Within PBE+D3, Se (P3_121, No. 152) (remark: without LO-TO splitting) is found to have a highest zone-center phonon frequency of 207 cm⁻¹. Measurements on it find a highest zone-centre phonon of 233 cm⁻¹ (trigonal, vibrational spectroscopy).
Within PBE+D3(BJ), Mg2ZnCl6 (C2/m, No. 12) (under biaxial strain of +2% in the (001) plane, other dimensions fixed) (remark: without LO-TO splitting) is found to have a highest zone-center phonon frequency of 310 cm⁻¹.
wurtzite GaAs (uniaxially strained by +3.6% along [11-20]) was studied in LDA (remark: without LO-TO splitting), where its highest zone-center phonon frequency equals 270 cm⁻¹. Experimentally, GaAs (P63mc) has a highest zone-centre phonon of 267 cm⁻¹ (nanostructure, Raman scattering at room temperature).
Within PBE, MoSb (P-6m2, No. 187) (remark: without LO-TO splitting) is found to have a highest zone-center phonon frequency of 243 cm⁻¹.
Within PBE, rocksalt CaO (remark: without LO-TO splitting) is found to have a highest zone-center phonon frequency of 259 cm⁻¹. Measurements on it find a highest zone-centre phonon of 311 cm⁻¹.
Al3PAs2 (P3m1, No. 156) was studied in PET-OMAD-S (machine-learned potential) (remark: without LO-TO splitting), where its highest zone-center phonon frequency equals 424 cm⁻¹.
ordered Ge0.25Si0.75 (Pmn2_1, No. 31) (+1.5% (010) biaxial strain) was studied in PBEsol (remark: without LO-TO splitting), where its highest zone-center phonon frequency equals 483 cm⁻¹. In experiments on Ge0.25Si0.75 (diamond-type random alloy, Fd-3m), the highest zone-centre phonon is 502 cm⁻¹ (film, 300 K, Raman scattering).
LiBaF3 (Pm-3m) (+1.5% shear strain between [110] and [001]) was studied in PBEsol (remark: without LO-TO splitting), where its highest zone-center phonon frequency equals 399 cm⁻¹.
Within MACE-MPA-0 (machine-learned potential), cubic WO3 (uniaxially strained by -3% along [110]) (remark: without LO-TO splitting) is found to have a highest zone-center phonon frequency of 626 cm⁻¹.
4H-ZnS (-0.8% (0001) biaxial strain) was studied in PBE (remark: without LO-TO splitting), where its highest zone-center phonon frequency equals 327 cm⁻¹. Measurements on unstrained ZnS (F-43m) find a highest zone-centre phonon of 277 cm⁻¹ (Raman scattering at room temperature).
Within PBE, InBN2 (R3m) (remark: without LO-TO splitting) is found to have a highest zone-center phonon frequency of 1142 cm⁻¹.
Within LDA, ordered InGa0.5Al0.5O3 (P-6m2, No. 187) (at 4 gigapascals) (remark: without LO-TO splitting) is found to have a highest zone-center phonon frequency of 759 cm⁻¹.